First-principles data

A nanosheet of ordered W0.5Mo0.5O3 in Pm, monoclinic (1L nanosheet) was studied in rVV10, where its E_f equals -2.13 eV per atom.

Within GGA-PBE, TiC2O6 in C222, orthorhombic is found to have an E_f of -1.53 eV per atom.

Within PET-OMat-S (machine-learned potential), VNbC2 in P-6m2, hexagonal is found to have an E_f of -0.14 eV per atom.

D023-ZrGa3 in I4/mmm was studied in r²SCAN (remark: doubtful: it includes the strain energy of another functional's geometry), where its E_f equals -0.52 eV per atom.

In the lab, TiSi2 (Fddd) shows a formation enthalpy of -170.9 kJ/mol (powder, high-temperature calorimetry). C54 titanium disilicide in Fddd, orthorhombic was studied in PET-OMAD-S (machine-learned potential), where its E_f equals -0.67 eV per atom.

Within GGA-PBE, AuGaGeTe4 in I-4 is found to have an E_f of -0.17 eV per atom.

Within MACE-MPA-0 (machine-learned potential), ScTaO4 in C2/m is found to have an E_f of -3.36 eV per atom.

palladium tetrafluoride (PdF4) in I41md, tetragonal was studied in GGA-PBEsol, where its E_f equals -1.15 eV per atom.

Within MACE-MPA-0 (machine-learned potential), NiAs-type SnCu in P63/mmc is found to have an E_f of -0.02 eV per atom.

Within optB86b-vdW, a sheet of CdGeSe3 in R3m (1 layer) (remark: doubtful: it includes the strain energy of another functional's geometry) is found to have an E_f of -0.12 eV per atom.

Hf3CN2 in P-3m1 was studied in GGA-PBEsol (remark: doubtful: it includes the strain energy of another functional's geometry), where its E_f equals -1.80 eV per atom.

Within PBE+D3(BJ), a nanosheet of ordered SnS1.75Se0.25 in Pm, monoclinic (1L nanosheet) is found to have an E_f of -0.43 eV per atom.